We ran vdW-DF-cx on PHF2 (space group P212121) (remark: doubtful) and found that its mean electron mass is 0.74 electron masses.

When TiMoAl2 (space group P3m1) is calculated with PBEsol, the density of states within about 0.4 eV of the Fermi level is 0.920 states/eV per atom.

Measurements on NbAs (I41md) find a volume of 17.39 Å³/atom (diffraction). When niobium monoarsenide (NbAs) (space group P-6m2) is calculated with rSCAN, the volume is 17.5 Å³ per atom.

We ran PBE+D3(BJ) on InGaSSe (space group P-3m1) and found that its energy of formation is -0.54 eV per atom.

We ran PBE on HfVN2 (space group P-6m2) and found that its elastic constant C13 is 146.6 GPa, its elastic constant C33 is 578.0 GPa, its elastic constant C44 is 106.9 GPa, its Poisson's ratio (Hill average) is 0.280, its longitudinal speed of sound in a polycrystal is 6.603 km/s and its transverse speed of sound in a polycrystal is 3.652 km/s.

We ran PET-OMat-S (machine-learned potential) on Pt2GeSi (space group Pmc21) and found that its lowest optical phonon at the zone centre (negative if imaginary) is -33.20 cm⁻¹.

When CoAgCuAl (space group I-4m2) ((001)-plane biaxial strain: -1%) is calculated with EAM (force field), the energy relative to the unstrained cell is 1.072 meV/atom and the mean in-plane stress, positive in tension is -1.209 GPa.

We ran PET-OMat-S (machine-learned potential) on CoPtPdNi (space group Cmmm) and found that its lowest optical phonon at the zone centre (negative if imaginary) is 69.14 cm⁻¹.